Computed values

Task: estimate the DFT (r2SCAN) result for Ba$_2$YGaTe$_5$ (Cmc2$_1$).
Answer: lattice constant a 4.487 Å, lattice constant b 20.423 Å and lattice constant c 14.277 Å
Experiment gives it a = 4.441, b = 20.035, c = 14.053 Å (153 K, diffraction, on the paper's own axes).

Q: What does r2SCAN with independent particles and HSE06's gap, where absorption reaches 1 per μm give for CsNbB2O6 (Pmn21) (on the r2SCAN structure) (remark: by direct transitions alone, 0.62 eV above the indirect gap)?
A: The theoretical optical gap is 5.44 eV.

Q: What does DFT (PBEsol) give for A15 Mo$_3$Al (Pm$\bar{3}$n)?
A: The volume is 15 Å³ per atom.

Q: What does rev-vdW-DF2 give for CuSe$_3$Br (Pmna)?
A: The volume is 25 Å³ per atom.
In the lab, it shows a volume of 24.80 Å³/atom (diffraction).

Q: What does DFT (PBE) give for Be$_2$C (Fm$\bar{3}$m)?
A: The bulk modulus is 202 GPa.

Task: estimate the HSEsol result for AuCl$_3$ (P2$_1$/c).
Answer: theoretical least direct gap 2.75 eV

Task: estimate the B3LYP result for alpha-Mn$_2$O$_3$ (Pbca) (remark: in its own antiferromagnetic order).
Answer: magnetic moment 0.0 μB per atom

Task: estimate the B3LYP result for AgPd(IO$_3$)$_3$ (P$\bar{1}$) (structure from r2SCAN relaxation) (remark: it relaxed far from the starting structure).
Answer: theoretical least direct gap 3.64 eV

Task: estimate the r2SCAN0 result for BN (F-43m).
Answer: theoretical band gap 6.9 eV
Measurements on it find a band gap of 6.4 eV (zincblende, 300 K).

Q: What does DFT (r2SCAN) give for famatinite-type Cu$_3$SbSe$_4$?
A: The cohesive energy is 3.28 eV per atom.

Q: What does B3LYP give for NaSmP$_2$S$_6$ (P2$_1$/c)?
A: The volume is 24 Å³ per atom.
Measurements on NaSmP2S6 (P21/c) find a volume of 21.80 Å³/atom (diffraction).

Task: estimate the DFT (r2SCAN) result for Ni$_3$TeO$_6$ (R3).
Answer: theoretical band gap 1.7 eV
In experiments on Ni3TeO6 (R3), the band gap is 2.6 eV (single crystal, optical transmittance).

Q: What does PBE0 give for Ti$_2$InC (P6$_3$/mmc) (remark: the same as without the splitting, since it is a metal in PBE0)?
A: The highest phonon at Γ with LO-TO splitting is 656 cm⁻¹.

Q: What does r2SCANh give for orthorhombic Sb$_2$Se$_3$ (Pnma)?
A: The lattice constant a is 12.423 Å, the lattice constant b is 3.984 Å and the lattice constant c is 11.869 Å.
Experimentally, it has a = 11.788, b = 3.979, c = 11.635 Å (300 K, powder XRD, on the paper's own axes).

Q: What does BEEF-vdW give for monoclinic MoO$_2$?
A: The lattice constant a is 5.595 Å, the lattice constant b is 4.909 Å, the lattice constant c is 5.688 Å and the cell angle β is 119.99 degrees.
In the lab, it shows a = 4.86, c = 2.79 Å (distorted rutile, rutile-type subcell of distorted structure, on the paper's own axes).

Task: estimate the r2SCANh result for NaInO$_2$ (R$\bar{3}$m) (structure from r2SCAN relaxation).
Answer: theoretical band gap 3.5 eV
Experimentally, NaInO2 (R-3m) has a band gap of 3.9 eV (rhombohedral delafossite, powder, diffuse reflectance spectroscopy).

Task: estimate the SCAN result for Bi$_{12}$GeO$_{20}$ (I23).
Answer: isotropic shear modulus 34.4 GPa, isotropic Young's modulus 87.5 GPa, isotropic Poisson's ratio 0.270, elastic constant C11 129 GPa, elastic constant C12 30.7 GPa and elastic constant C13 30.7 GPa
Experimentally, it has a shear modulus of 34.95 GPa (cubic, single crystal, 295 K, Hill average of single-crystal constants, adiabatic, resonance), a Young's modulus of 82 GPa, a Poisson's ratio of 0.216 (cubic, single crystal, 295 K, Hill average of single-crystal constants, adiabatic, resonance), a C11 of 125 GPa (cubic, single crystal, 298 K) and a C12 of 30.5 GPa (single crystal, 300 K).

Q: What does BEEF-vdW give for KAsSe$_2$ (Cc)?
A: The lattice constant a is 8.018 Å, the lattice constant b is 11.055 Å, the lattice constant c is 13.058 Å and the cell angle β is 108.21 degrees.

Q: What does SCAN give for Th$_2$S$_3$ (Pnma)?
A: The volume is 23 Å³ per atom.
Measurements on Th2S3 (Pnma) find a volume of 23.61 Å³/atom (diffraction).

Q: What does r2SCAN+U give for BaCoF$_4$ (Cmc2$_1$)?
A: The volume is 15 Å³ per atom.
In experiments on it, the volume is 15.02 Å³/atom (diffraction).

Q: What does DFT (r2SCAN) give for spinel CdFe2O4 (Fd-3m) (remark: in its own antiferromagnetic order)?
A: The magnetic moment is 0.0 μB per atom.

Task: estimate the rev-vdW-DF2 result for epsilon-FeSi (P213) (remark: without LO-TO splitting).
Answer: highest zone-center phonon 468 cm⁻¹
In experiments on FeSi (P213), the highest zone-centre phonon is 454 cm⁻¹ (cubic B20, single crystal, 4 K, far-infrared reflectivity).

Q: What does SCAN give for Li2In2GeSe6 (Cc)?
A: The theoretical least direct gap is 1.56 eV.
Measurements on Li2In2GeSe6 (Cc) find a band gap of 2.3 eV.

Q: What does rev-vdW-DF2, Reuss's bound, as under hydrostatic pressure give for orthorhombic CsPbBr$_3$ (remark: it relaxed far from the starting structure)?
A: The bulk modulus is 16 GPa.
In the lab, it shows a bulk modulus of 17.5 GPa (orthorhombic perovskite, 300 K, high-pressure synchrotron powder XRD).